Simulation summary

DFT (PBE) gives an atomically thin sheet of ordered FeS<sub>0.5</sub>Se<sub>0.5</sub> [No. 99] (3-layer stack) (remark: doubtful) a DOS within ~0.2 eV of E<sub>F</sub> of 0.627 states/eV per atom.

DFT-LDA gives BaCuP [No. 194] a lattice constant a of 4.086 Å, a c-axis lattice parameter of 9.123 Å, a D<sub>calc</sub> of 5.837 g cm⁻³, an average nearest-neighbor distance of 2.667 Å and a shortest interatomic distance of 2.359 Å. Measurements on BaCuP (P63/mmc) find a = 4.239 Å (X-ray diffraction).

revPBE predicts that the (110) surface of NiSi2 [Fm-3m] (9.6 Å film) has a WF of 4.59 eV. Measurements on NiSi2 (Fm-3m) find a work function of 5.03 eV.

DFT (PBE) predicts that Al [I4/mmm] has a DOS within ~0.4 eV of E<sub>F</sub> of 0.396 states/eV per atom.

DFT (PBE) predicts that a neutral missing Hf atom (v<sub>Hf</sub>) (next to 6 Se) in HfSSe [No. 187] (periodic cell with 24 atoms) has a DOS within ~0.4 eV of E<sub>F</sub> of 0.297 states/eV per atom.

PBEsol+D3(BJ) gives ordered Mg<sub>0.4</sub>Hg<sub>0.2</sub>Zn<sub>0.4</sub>Te [No. 160] a hole eff. mass (directional harmonic avg.) of 0.222 m0.

PBEsol+D3(BJ) gives an atomically thin sheet of ordered Mg<sub>0.5</sub>Zn<sub>0.5</sub>Br<sub>2</sub> [No. 12] (2-layer stack) a calculated band-gap energy of 3.39 eV.

RPBE gives Ba<sub>2</sub>CaPbTi<sub>4</sub>O<sub>12</sub> [No. 107] (remark: doubtful) an average electron effective mass of 0.67 m0.

DFT (PBE) gives the CrTiZrN<sub>3</sub>(010) surface [No. 44] (8.8 Å thick film) an average nearest-neighbor distance of 2.089 Å, a height difference between the highest and lowest nuclei in the film of 6.749 Å and a shortest interatomic distance of 2.022 Å.

DFT (PBE) gives the Ta<sub>2</sub>NbC<sub>3</sub>(001) surface [No. 139] (20.0 Å thick film) (remark: doubtful: it includes the strain energy of another functional's geometry) a surface formation energy of 1.50 J/m2.

revPBE+D3 gives a sheet of In2S3 [R-3m] (3 layers) a calculated minimum direct energy gap of 1.217 eV. Experimentally, bulk In2S3 (β, I41/amd) has a smallest direct gap of 2.03 eV (300 K, optical).

DFT (r2SCAN) predicts that neutral interstitial O (O<sub>i</sub>) in omega-titanium (periodic cell with 36 atoms) has a DOS within ~0.4 eV of E<sub>F</sub> of 0.902 states/eV per atom.